Calculated properties

rev-vdW-DF2 run on SnGe3Se3Te (Pm), sheared by +3.38% between the [010] and [100] axes finished: CBM effective mass = 0.19 mₑ
vdW-DF3-opt2 run on C16H10ZnN4O2 (P-1), P = 1 GPa (remark: doubtful) finished: CBM effective mass = 6.29 mₑ
r²SCAN+SOC run on trirutile MgTa2O6 finished: CBM effective mass = 1.56 mₑ
rVV10 run on C6H12Te2 (P-1) finished: CBM effective mass = 1.67 mₑ
DFT-PBEsol run on CrGaB2O6 (R-3), uniaxial [0001] strain of +0.75% (remark: doubtful) finished: CBM effective mass = 2.48 mₑ
mBJ run on YbBiO4 (I41/amd) finished: CBM effective mass = 0.37 mₑ
DFT (LDA) run on HfO2 (Pmn21), +1.12% shear strain between [100] and [010] (remark: doubtful) finished: CBM effective mass = 1.09 mₑ
rev-vdW-DF2 run on In2GaSe2S (P3m1), at 1.5 GPa finished: CBM effective mass = 0.07 mₑ
revTPSS run on He (Fm-3m), P = 4.5 GPa finished: CBM effective mass = 0.86 mₑ
PBEsol+U run on KScSe2 (P3m1) (remark: doubtful) finished: CBM effective mass = 0.96 mₑ
optB88-vdW run on KHBr2 (I4/mcm), sheared by +4.5% between the [001] and [100] axes finished: CBM effective mass = 0.34 mₑ
DFT (r2SCAN) run on Na2AuGaF6 (C2/m), (100) plane strained biaxially by +0.5% finished: CBM effective mass = 0.87 mₑ
DFT (r2SCAN) run on Ba3PbO5 (P-43m) finished: CBM effective mass = 0.51 mₑ
DFT-PBEsol run on Cu4In2Al2S6TeSe (P1), P = 2 GPa finished: CBM effective mass = 0.13 mₑ
TM run on ordered SrS0.25Se0.75 (Cmmm) (remark: doubtful) finished: CBM effective mass = 0.39 mₑ
r²SCAN+D3(BJ) run on CdSb2S4 (R-3m) finished: CBM effective mass = 0.25 mₑ
DFT (r2SCAN) run on BaGe3O4 (P-62c), ε_biax = +2.4% in the (10-10) plane, all other strains zero finished: CBM effective mass = 0.47 mₑ
rVV10 run on C4H4GaI3N2 (P-1), ε_biax = +1.6% in the (001) plane, all other strains zero finished: CBM effective mass = 5.07 mₑ
DFT (r2SCAN) run on BaSrTe2O8 (P-3m1) finished: CBM effective mass = 0.54 mₑ
DFT (r2SCAN) run on orthorhombic BaSi2 (Pnma), +0.75% biaxial strain in the (010) plane finished: CBM effective mass = 0.41 mₑ
AM05 run on SrTiO3 (Amm2), with the lattice vectors of BaTiO3 finished: CBM effective mass = 0.77 mₑ; vs lab value: SrTiO3 (Pm-3m): electron mass = 1.5 mₑ (a cyclotron mass, at a low temperature, by quantum oscillations, on electron-doped single crystals)
r²SCAN+D3(BJ) run on Hg3GeO4 (P1), +0.75% biaxial strain in the (100) plane finished: CBM effective mass = 0.59 mₑ
GLLB-SC run on Ge3Cl2Br4 (P-3m1), (0001) plane strained biaxially by +3.6% finished: CBM effective mass = 0.52 mₑ
rev-vdW-DF2 run on ordered In0.25Ga0.75P (P3m1) finished: CBM effective mass = 0.13 mₑ